1. NiCu8Sn3 (I-4m2): r²SCAN density of states within about 0.4 eV of the Fermi level 0.246 states/eV per atom
2. TeSe (P4/mmm): BLYP density of states within about 0.4 eV of the Fermi level 0.616 states/eV per atom
3. Al13Os4 (C2/m, no. 12), uniaxially strained by +1.5% along [100], zero transverse strain: PET-OMat-S (machine-learned potential) energy relative to the unstrained cell 2.589 meV/atom, uniaxial stress, positive in tension 3.461 GPa
4. plumbous oxide (Pmn21, no. 31), -0.75% equibiaxial strain in (010): LDA (remark: doubtful) energy relative to the unstrained cell 1.042 meV/atom, mean in-plane stress, positive in tension -1.325 GPa
5. Mo2N (R-3m), +2.25% shear strain between [0001] and [1-100]: RPBE density of states within about 0.2 eV of the Fermi level 0.564 states/eV per atom, mean Fermi velocity 4.106 10⁵ m/s
6. SSb (P63/mmc, no. 194): GGA-PBEsol volume 22 Å³/atom
7. Li2BiNbO6 (R-3): PET-OMat-S (machine-learned potential) volume 12 Å³/atom
8. EuGe2Pd2 (P4/nmm, no. 129), under 4 GPa: GGA-PBE magnetic moment 1.4 μB/atom
9. Mo3O12W (Pm, no. 6): rVV10 calculated smallest direct gap 2.325 eV
10. Hf3ZrTiN5 (Imm2), +0.75% biaxial strain in the (001) plane: r²SCAN longest distance from Zr to its first shell of neighbours 2.309 Å, strain normal to the (001) plane -0.505 %
11. AlInMn (Fmmm, no. 69), -2.4% equibiaxial strain in (010): GGA-PBE density of states within about 0.2 eV of the Fermi level 0.610 states/eV per atom, spin polarisation near the Fermi level -9.12 %, largest spin moment on one atom 2.132 μB
12. ReSSe, ultrathin sheet: PBEsol+SOC density of states within about 0.2 eV of the Fermi level 0.625 states/eV per atom
13. LaNbO4 (Pmc21): MACE-MPA-0 (machine-learned potential) formation energy -3.0 eV/atom
14. GeSb2Te4 (I-4m2), at 3 GPa: MACE-MPA-0 (machine-learned potential) volume 30 Å³/atom
15. PdPtS2 (R3m, no. 160): LDA volume 17 Å³/atom
16. barium magnesium tetrafluoride (Pmn21, no. 31): HSE06@PBE calculated band gap 7.9 eV [experiment: BaMgF4 (Cmc21): optical gap 9.5 eV (absorption onset from transmission and excitation spectra)]
17. Al3As4B (Amm2, no. 38), -1.5% equibiaxial strain in (100): LDA hole mass (harmonic mean over directions) 0.255 m_e
18. MnMoN (Fdd2, no. 43): GGA-PBE volume 11 Å³/atom
19. CrLiRu2 (Fm-3m, no. 225), +0.5% equibiaxial strain in (001): PET-MAD-S 1.6 (machine-learned potential) volume 12 Å³/atom
20. MoO12W3 (I4mm, no. 107), under 4 GPa: PET-MAD-S 1.6 (machine-learned potential) volume 14 Å³/atom
21. Ba2CuTeO6 (I4/mmm), +2% biaxial strain in the (110) plane: GGA-PBEsol (remark: doubtful) density of states within about 0.2 eV of the Fermi level 0.191 states/eV per atom, spin polarisation near the Fermi level -36.72 %
22. L12 MnNi3 (Pm-3m): GGA-PBE magnetic moment 1.1 μB/atom [experiment: saturation moment per atom 1.02 μB (atomically ordered)]
23. Al8CoCu2Ti (P422, no. 89): SevenNet-0 (machine-learned potential) volume 15 Å³/atom
24. AuGaSTe (Aem2, no. 39): GGA-PBEsol density 7.006 g/cm³, mean distance to the nearest neighbour 2.448 Å, lattice constant a 8.262 Å, lattice constant b 8.253 Å, lattice constant c 11.86 Å, mean distance from the Au site to its 4 nearest neighbours 2.608 Å
25. Ge3Si (P3m1, no. 156), under +2.25% shear between [0001] and [11-20]: GGA-PBEsol (remark: without LO-TO splitting) highest zone-center phonon 391 cm-1
26. CGeSSn (R3m, no. 160), under 16 GPa: GGA-PBE density of states within about 0.2 eV of the Fermi level 0.173 states/eV per atom
27. AsBa3O8P (R3m, no. 160), +1.5% strain applied along the [0001] axis: PBEsol+D3 calculated smallest direct gap 4.473 eV
28. Heusler AlNi2Ti: LDA formation energy -0.7 eV/atom
29. C5Si3W2 (R3m, no. 160), -1% strain applied along the [0001] axis: GGA-PBEsol density of states within about 0.2 eV of the Fermi level 0.281 states/eV per atom, energy relative to the unstrained cell 1.396 meV/atom, uniaxial stress, positive in tension -4.178 GPa
30. MoN2W (Pmm2, no. 25), +1% equibiaxial strain in (010): PBE+SOC density of states within about 0.2 eV of the Fermi level 0.521 states/eV per atom, mean Fermi velocity 5.368 10⁵ m/s
31. wurtzite AlN (P63mc): GGA-PBE static dielectric constant 9 [experiment: static permittivity 8.8 (at 10 GHz)]
32. HfO6Sr2Zr (P21/c, no. 14), +2.4% equibiaxial strain in (001): r²SCAN lattice constant a 8.384 Å, lattice constant b 5.919 Å, lattice constant c 5.707 Å, density 6.343 g/cm³, mean distance to the nearest neighbour 2.190 Å, shortest distance from Zr to its first shell of neighbours 2.097 Å